First-principles data

MgCd2Te3 [Cc, monoclinic], (010) surface, MgCdTe2 termination above Cd2Te2, from the bulk band edges
functional: r2SCAN+rVV10
E_vac − E_VBM: 5.70 eV

monoclinic copper(II) niobate, (010) surface, half a layer of Cu termination above O, O, Nb, O, O, Nb, O, O, Cu and O, from the bulk band edges
functional: HSE06 hybrid DFT
E_vac − E_VBM: 7.64 eV

Cs2MgCl4 [Pnma, orthorhombic], (101) surface, half a layer of Cl termination above half a layer of Cl and CsMg, from the bulk band edges
functional: HSE06 hybrid DFT
E_vac − E_VBM: 8.17 eV

MgGa2O4 [P4122], (001) surface, ending in half a plane of Ga over MgGaO4, from the bulk band edges
functional: HSE06 hybrid DFT
E_vac − E_VBM: 7.47 eV

palladium(IV) fluoride (PdF4) [Fdd2, orthorhombic], (010) surface, half a layer of F termination above half a layer of F and Pd, from the bulk band edges
functional: r2SCAN meta-GGA
remark: The electron affinity lies outside the usual range, so it may be wrong
E_vac − E_VBM: 10.94 eV

caesium magnesium bromide (CsMgBr3) [P6_3/mmc, hexagonal], (21-30) surface, half a layer of Br termination above Br (out of CsBr), Cs (out of CsBr), half a layer of Br and 2 Mg, from the bulk band edges
functional: HSE06 hybrid DFT
E_vac − E_VBM: 7.24 eV

BiSiTe3 [P-31m], (11-26) surface, ending in 1.5 Te (out of BiSiTe3) over Si0.5Te1.5 (out of BiSiTe3), BiSi0.5Te1.5 (out of BiSiTe3), BiSiTe1.5 (out of BiSiTe3) and BiSiTe3, from the bulk band edges
functional: r2SCAN+rVV10
E_vac − E_VBM: 5.21 eV

Ir3Si7 [Im-3m, cubic], (111) surface, half a layer of Si termination above Ir3Si3, from the bulk band edges
functional: HSE06 hybrid DFT
E_vac − E_VBM: 4.87 eV

LiMg2RuH7 [P6_3/mmc, hexagonal], (10-11) surface, MgH3 (out of LiMgH3) termination above H (out of MgH2), Ru, MgH (out of MgH2) and LiMgH3, from the bulk band edges
functional: HSE06 hybrid DFT
E_vac − E_VBM: 6.35 eV

YCu7O12 [Im-3, cubic], (211) surface, O termination above O, from the bulk band edges
functional: r2SCAN meta-GGA
E_vac − E_VBM: 5.76 eV

CuGa2AsSe2 [I-4m2], (100) surface, ending in CuGa2AsSe2 over CuGa2AsSe2, from the bulk band edges
functional: r2SCAN meta-GGA
E_vac − E_VBM: 4.76 eV

ordered ZnSn0.5Si0.5P2 [I-4, tetragonal], (101) surface, half a layer of Zn termination above P, from the bulk band edges
functional: HSE06 hybrid DFT
E_vac − E_VBM: 5.41 eV

columbite-type calcium metaniobate, (110) surface, O termination above O and Nb, from the bulk band edges
functional: HSE06 hybrid DFT
E_vac − E_VBM: 8.55 eV

ordered AgAlTe0.5Se1.5 [C2, monoclinic], (110) surface, Te termination above Al, from the bulk band edges
functional: HSE06 hybrid DFT
E_vac − E_VBM: 6.20 eV

half-Heusler ScNiSb [F-43m, cubic], (100) surface, Ni termination above ScSb, from the bulk band edges
functional: r2SCAN meta-GGA
E_vac − E_VBM: 3.76 eV

ErBi2O4Cl [P4/mmm], (001) surface, ending in half a plane of Cl over Bi, from the bulk band edges
functional: r2SCAN meta-GGA
remark: 4f levels left out
E_vac − E_VBM: 6.94 eV

ordered W0.75Mo0.25S2 [P-6m2, hexagonal], (0001) surface, S termination above W, S, S and Mo, from the bulk band edges
functional: r2SCAN+rVV10
E_vac − E_VBM: 5.31 eV

SnSi2O6 [C2/c, monoclinic], (11-1) surface, O termination above Si, from the bulk band edges
functional: HSE06 hybrid DFT
E_vac − E_VBM: 9.68 eV

ScAl2F9 [P-3m1, trigonal], (0001) surface, half a layer of F termination above Al, from the bulk band edges
functional: HSE06 hybrid DFT
E_vac − E_VBM: 12.85 eV

γ-tantalum oxide nitride, (110) surface, O termination above N, from the bulk band edges
functional: HSE06 hybrid DFT
E_vac − E_VBM: 7.34 eV

La3WO6(BO3) [P63], (10-10) surface, ending in 2 O over O, from the bulk band edges
functional: r2SCAN meta-GGA
E_vac − E_VBM: 7.21 eV

BaTe3 [P-421m], (110) surface, ending in half a plane of Ba over Te, from the bulk band edges
functional: r2SCAN+rVV10
E_vac − E_VBM: 3.42 eV

LiSr2Fe2N3 [C2/c, monoclinic], (110) surface, FeN termination above Sr, from the bulk band edges
functional: r2SCAN meta-GGA
E_vac − E_VBM: 2.88 eV

MgGaF5 [C2221], (130) surface, ending in F over F and Ga, from the bulk band edges
functional: r2SCAN meta-GGA
E_vac − E_VBM: 11.21 eV

NaPr2OsO6 [P2_1/c, monoclinic], (010) surface, O termination above O and Pr, from the bulk band edges
functional: r2SCAN meta-GGA
remark: 4f levels left out
E_vac − E_VBM: 4.99 eV

BaCaFeF7 [P2/c, monoclinic], (111) surface, F termination above 3 F, from the bulk band edges
functional: r2SCAN+U
E_vac − E_VBM: 8.31 eV

tetradymite-type Sb2Te2Se [R-3m, rhombohedral], (01-111) surface, Te termination above Sb, from the bulk band edges
functional: r2SCAN+rVV10
E_vac − E_VBM: 4.54 eV

cotunnite-type PbBr2 [Pnma], (100) surface, ending in Br over Pb and Br, from the bulk band edges
functional: HSE06 hybrid DFT
E_vac − E_VBM: 7.58 eV

gamma-orthorhombic elemental boron, (011) surface, B termination above B, B and B, from the bulk band edges
functional: HSE06 hybrid DFT
E_vac − E_VBM: 5.39 eV

tetragonal SrSnO3 [I4/mcm], (001) surface, ending in SnO2 over SrO, from the bulk band edges
functional: r2SCAN meta-GGA
E_vac − E_VBM: 5.98 eV
lab value: SrSnO3 (Pnma): ionisation energy 7.923 eV (film, 11 nm, in situ UPS)

CH3NH3AsO2·H2O [P2_1, monoclinic], (001) surface, H (out of 3 H) termination above O, from the bulk band edges
functional: HSE06 hybrid DFT
E_vac − E_VBM: 5.93 eV

rock-salt strontium monoselenide, (110) surface, SrSe termination above SrSe, from the bulk band edges
functional: r2SCAN+rVV10
E_vac − E_VBM: 4.83 eV